Within MACE-MPA-0 (machine-learned potential), Ag12 Au4 Fe1 Mn1 (P-1, #2) is found to have a Voigt–Reuss–Hill shear modulus of 26.31 GPa, a VRH-averaged elastic modulus E of 72.06 GPa, a highest Gamma-point phonon wavenumber of the calculated cell of 163.1 cm⁻¹, an energy relative to the composition-weighted average of MnAu2Ag6 and FeAu2Ag6 in their C2/m forms of 0.419 meV atom⁻¹, a polycrystalline Poisson's ratio ν (Hill average) of 0.369 and a longitudinal sound velocity vl (polycrystalline) of 3.323 km/s.
The (110) surface of As2 In3 Sb1 (Cmc2_1, #36) (8.6 Å thick film) was studied in r2SCAN, where its average nearest-neighbor distance equals 2.640 Å, its separation of the film's two opposite outermost atomic planes equals 8.468 Å and its smallest interatomic separation equals 2.569 Å.
The (001) surface of Au1 Cs1 S1 Se2 (C2/c, #15) (14.1 Å thick film) was studied in HSE06, where its ionization energy equals 5.43 eV.
Au6AgSn8 (R-3) was studied in PET-OMat-S (machine-learned potential), where its wavenumber of the lowest-lying optical phonon at the Brillouin zone centre (negative if imaginary) equals 25.83 cm⁻¹.
Within PBEsol, AgSn2Bi (Cmcm) is found to have a length of lattice vector a of 4.194 Å, a b lattice parameter of 11.10 Å, a c lattice constant of 8.592 Å, a ρ of 9.201 g cm⁻³, an average nearest-neighbor distance of 2.975 Å and a smallest interatomic separation of 2.930 Å.
The (010) surface of H1 K1 O1 (P2_1/c, #14) (9.8 Å thick film) was studied in PBEsol, where its electron affinity χ equals 1.01 eV.
Experimentally, Co2FeSi (Fm-3m) has an ordered moment of 2.6 μB (L2_1 full Heusler, for Fe, 300 K, XMCD at L2). Co2FeSi (Fm-3m) was studied in LDA, where its density of states within about 0.4 eV of the Fermi energy equals 1.269 states/eV per atom, its electron spin polarization in an energy window around EF equals -65.71 % and its max. atomic spin moment ms equals 2.574 Bohr magnetons.
The (100) surface of Fe1 Ir1 La1 Si2 (I-4m2, #119) (6.1 Å thick film) was studied in HSE06, where its density of states within about 0.2 eV of the Fermi energy equals 0.349 states/eV per atom, its electron spin polarization in an energy window around EF equals 25.62 % and its max. atomic spin moment ms equals 2.916 Bohr magnetons.
Substitutional Zn on the Al site (site 1 of 2) in Al1 Ga1 Mn1 (Amm2, #38) (substituted fraction x = 1/12) was studied in PBEsol, where its length of lattice vector a equals 4.205 Å, its b lattice parameter equals 5.220 Å, its c lattice constant equals 8.417 Å, its average distance from the impurity site to the 10 nearest atoms equals 2.680 Å and its change in average atomic volume equals 0.031 %.
The neutral Cu vacancy in Ba1 Cu2 Si1 (R-3m, #166) (32-atom supercell, elemental reference states) was studied in vdW-DF-cx (remark: doubtful: it includes the strain energy of another functional's geometry), where its defect formation energy equals 0.66 eV.
When undoped SiSe2 (phase not stated) is measured, the band gap is 2.4 eV. Within r²SCAN+D4, substitutional Sb on the Se site (site 2 of 4) in SiSe2 (silicon(IV) selenide) (P2_1/c, #14) (substituted fraction x = 1/16) is found to have a theoretical largest energy gap near the Fermi level of 0.995 eV and a theoretical gap between the highest occupied and lowest unoccupied levels of 0.842 eV.
N substituting for O in Cu2CdO4 (I41/a) (1 in 16) was studied in DSH (remark: doubtful: the cells may be in different spin or electronic states, so their differences needn't come from the stated change), where its theoretical largest energy gap near the Fermi level equals 1.130 eV, its theoretical gap between the highest occupied and lowest unoccupied levels equals 1.130 eV and its max. atomic spin moment ms equals 1.194 Bohr magnetons.
Within r2SCAN, Nb1 Pt4 Ta1 (Cmmm, #65) is found to have a mean atomic volume of 16.2 Å³ per atom.
GaAl3As2Sb2 (Cm) was studied in r2SCAN, where its B0 equals 63 GPa.
Within r²SCAN+SOC, a neutral Ir-on-Si antisite in TaIrSi (Pnma) (24-atom cell) is found to have a density of states within about 0.4 eV of the Fermi energy of 0.366 states/eV per atom.
The (110) surface of C1 Ge4 (C2/m, #12) (7.2 Å thick film) was studied in PBEsol, where its density of states within about 0.2 eV of the Fermi energy equals 0.199 states/eV per atom.